Computed values

formula; space group; case; functional; remark; result; experiment
YCo3B; Pm-3m; no spin; DFT-r2SCAN; -; bulk modulus 182 GPa; -
Sr₃AsCl₃; Pm3̄m, No. 221; -; DFT-r2SCAN; -; "shear modulus 23 GPa; Young's modulus 56 GPa"; -
Na2GeOSe2; Cmc21; -; r2SCANh; -; calculated band gap 2.85 eV; -
Cs3Hf2F11; I4/mmm; -; DFT-HSE06; -; calculated band gap 9.10 eV; -
Ruddlesden–Popper LiLaTiO₄; -; -; DFT-HSE06; -; calculated band gap 4.06 eV; -
AgGaCl₆; P2/c, No. 13; -; r2SCAN+rVV10; -; volume 27.1 Å³/atom; -
Li₅GeN₃; C2/m, No. 12; -; DD-r2SCANH with spin-orbit coupling; -; excess of the least direct gap over the band gap by DD-r2SCANH 0.01 eV; -
chlorotrifluorosilane; R3m, No. 160; -; DD-RSH-CAM; -; calculated band gap 12.17 eV; -
MgCr₃O₆; R3, No. 146; -; DFT-r2SCAN; the magnetic order is undecided; "largest atomic moment 2.23 μB; magnetisation 0.00 T; lead of parallel spins over the best other order -3.3 meV per magnetic atom"; -
lithium osmate; C2/m, No. 12; -; DFT-r2SCAN; -; density 7.23 g/cm³; -
ScCrH4; P4/mmm; -; DFT-r2SCAN; -; "largest atomic moment 2.51 μB; magnetisation 0.74 T; size of the spin polarisation at Fermi level 27 %; lead of parallel spins over the best other order 93.2 meV per magnetic atom"; -
half-Heusler GdNiBi; -; -; DFT-HSE06; -; calculated least direct gap 1.21 eV; -
Pb₂HgCrO₆; Cmc2₁, No. 36; -; DFT-r2SCAN; -; formation energy -1.35 eV/atom; -
K₂NiMnCl₆; P4/mmm, No. 123; -; r2SCAN+U; -; calculated least direct gap 2.97 eV; -
Zr₃Co₅CuSn₃; P3m1, No. 156; double counting: fixed, kelvin: 600; PBEsol+DMFT at 600 K with a fixed double counting; -; magnetic ions' share of the states at the poorer edge of the gap by DMFT, taken as 0 if there is no gap or a wide band sets it 0.0 %; -
Tl₂AgGaF₆; Fm3̄m, No. 225; -; DFT-r2SCAN; -; "density 7.31 g/cm³; energy above competing phases -22 meV/atom; cohesive energy 3.75 eV/atom"; -
LuSiF₇; P2₁, No. 4; -; DFT-r2SCAN; -; formation energy -3.85 eV/atom; -
Li₄NiFe₃O₈; C2/m, No. 12; -; DFT-r2SCAN; -; formation energy -1.78 eV/atom; -
wurtzite lithium fluoride; -; -; PBE0; -; calculated band gap 10.72 eV; LiF (NaCl structure, Fm-3m): band gap 13.6 eV
Mn₅H₂F₈; I4₁md, No. 109; -; r2SCAN+U; -; "shear modulus 28 GPa; Young's modulus 75 GPa"; -
ordered Rb₁.₂₅K₀.₇₅O; Pm, No. 6; -; DFT-r2SCAN; -; "density 3.85 g/cm³; energy above competing phases 13 meV/atom; cohesive energy 2.56 eV/atom"; -
Eu₃Ge₅; P6̄2m, No. 189; -; r2SCAN+rVV10; -; bulk modulus 51 GPa; -
La₃TiP₅; P6₃/mcm, No. 193; -; DFT-r2SCAN; -; net magnetic moment 0.00 μB/atom; -
ordered Ba₀.₂Sr₀.₈O; I4/m, No. 87; -; HSEsol; -; net magnetic moment 0.00 μB/atom; -
Li₂AuCl₃; R3̄m, No. 166; compare: mixture; DFT (LDA); -; "volume in LDA 17.84 Å³ per atom; formation energy in LDA -1.425 eV per atom"; -
Sc₂ZrO₂S₂; P6₃/mmc, No. 194; -; DFT-r2SCAN; -; net magnetic moment 0.00 μB/atom; -
cadmium bromide; R3̄m, No. 166; -; HSE06+D3; -; calculated band gap 1.61 eV; -
KLaS2; R-3m; -; HSEsol; -; volume 28.3 Å³/atom; volume 28.79 Å³/atom (300 K, diffraction)
Re₃Os₆Pd; Amm2, No. 38; -; DFT-r2SCAN; -; formation energy -0.02 eV/atom; -
Ag3SI; R3; -; DFT-r2SCAN; -; volume 23.6 Å³/atom; volume 23.06 Å³/atom (diffraction)
CsAlTiO₄; R3̄m, No. 166; -; DFT-r2SCAN; -; net magnetic moment 0.00 μB/atom; -
V₂FeSi₆; C222, No. 21; -; DFT-PBE; -; formation energy -0.41 eV/atom; -